Calculated properties

Compound; Symmetry; System; Functional; Remark; Result; expt.
Pt6Ti2HfMg3; Cmmm, orthorhombic; -; DFT (r2SCAN); -; volume 16 Å³/atom; -
MnLi2GeSe4; I-42m, tetragonal; uud spin arrangement; PBEsol+U; -; net moment 0.2 μB/atom; -
C4H5N3Se; P-1, triclinic; using the C4H5N3S cell parameters; SOGGA11; -; calculated band gap 3.5 eV; -
SnZrSSe3; P21/m; -; r2SCAN+D3(BJ); -; energy of formation -1.0 eV/atom; -
Mn3Ge; Pm-3m, cubic; +1.5% axial strain in the [001] direction; DFT (LDA); -; net moment 1.2 μB/atom; unstrained Mn3Ge (D0_22, I4/mmm): saturation moment per atom = 0.23 μB (298 K, composition Mn3.4Ge)
lithium orthovanadate; P2/c, monoclinic; -3% axial strain in the [010] direction; sX-LDA; -; calculated smallest direct gap 3.918 eV; unstrained Li3VO4 (Pmn21): optical gap = 3.87 eV (single crystal, UV-visible transmission edge)
CdP2; Pna21; at 4 GPa; vdW-DF-cx; -; hole mass (harmonic mean over directions) 0.516 m_e; -
WRu3CoSi5; P4mm; +1.2% biaxial strain in the (001) plane; hybrid DFT (HSE06); -; volume 12 Å³/atom; -
Ag2HfTeO6; Fm-3m; -; mBJ; doubtful; mean electron mass 0.45 m_e; -
gold(III) chloride; P21/c, monoclinic; +4.5% [001]/[010] shear strain; M08-HX; -; calculated band gap 5.0 eV; -
Pt7Nb; Fm-3m, cubic; -; DFT (LDA); -; density of states within about 0.2 eV of the Fermi level 0.998 states/eV per atom; -
MgBa5; Cmmm, orthorhombic; -; HISS; without LO-TO splitting; top optical phonon 122 cm-1; -
C8H9NSe; P-1, triclinic; at 0.5 gigapascals; rVV10; -; lowest optical phonon at the zone centre (negative if imaginary) 50.51 cm⁻¹; -
PbMn2F6; P-31m; spins alternating (0001) planes; LAK; doubtful: it includes the strain energy of another functional's geometry; energy relative to the ferromagnetic start -0.63 meV per Mn atom; -
In6N2P3Sb; Pm, monoclinic; ε_biax = +0.5% in the (010) plane; DFT-PBEsol; -; calculated band gap 0.0 eV; -
AlIn2N2Sb; P3m1, trigonal; -; hybrid DFT (HSE06); doubtful; density of states within about 0.4 eV of the Fermi level 0.119 states/eV per atom; -
silver gallium sulfide; P3m1, trigonal; -1.5% axial strain in the [11-20] direction; DFT-PBEsol; doubtful: the cells may differ in a second way, such as a distortion that only some of them made, so their differences needn't come from the stated change; mean electron mass 0.30 m_e; -
PtWS2Se2; Pm, monoclinic; -; OFR2; -; density of states within about 0.2 eV of the Fermi level 0.607 states/eV per atom; -
TiAg2S3; Cc, monoclinic; -; DFT (r2SCAN); -; energy of formation -0.8 eV/atom; -
MoRu2Ni; P4/mmm; -0.8% uniaxial strain along [100]; DFT (r2SCAN); -; calculated band gap 0.0 eV; -
Bi2PbMg; P4/mmm, tetragonal; -; PET-OMat-S (machine-learned potential); -; energy of formation 0.0 eV/atom; -
Mo4Ta2C3; C2/m, monoclinic; ε_biax = -2.4% in the (001) plane; DFT (LDA); -; density of states within about 0.2 eV of the Fermi level 0.416 states/eV per atom; -
K2Ge2Se5; P21/c, monoclinic; -; DFT (r2SCAN); -; volume 33 Å³/atom; volume = 31.09 Å³/atom (100 K, diffraction)
Sn2VS4Te2; Cm; -; DFT (LDA); -; density of states within about 0.2 eV of the Fermi level 0.427 states/eV per atom; -
Cd5BeTe6; P3m1, trigonal; ε_biax = -1.2% in the (11-20) plane; PET-MAD-S 1.6 (machine-learned potential); -; volume 33 Å³/atom; -
Al2GaPdIr2Hf3; Amm2, orthorhombic; -; PET-MAD-S 1.6 (machine-learned potential); without LO-TO splitting; top optical phonon 329 cm-1; -
Ga3InPAs3; Pmm2, orthorhombic; -; TM; doubtful: it includes the strain energy of another functional's geometry; energy of formation -0.3 eV/atom; -
RuAg2Co2; I4mm, tetragonal; -; DFT-PBEsol; -; volume 13 Å³/atom; -
chalcopyrite copper gallium sulfide; I-42d, tetragonal; +1.5% [100] uniaxial strain, lateral dimensions fixed; DFT-PBEsol; doubtful: two programs disagree under PBEsol; energy relative to the unstrained cell 1.353 meV/atom; -
C2N2S4; P21/c, monoclinic; -; rVV10; -; energy of formation 0.3 eV/atom; -
Hf6HgBi2; P-62m; -; DFT-PBEsol; -; volume 22 Å³/atom; -
Li2CdSiS2Se2; Pm; -; DD-RSH-CAM; -; calculated band gap 3.5 eV; -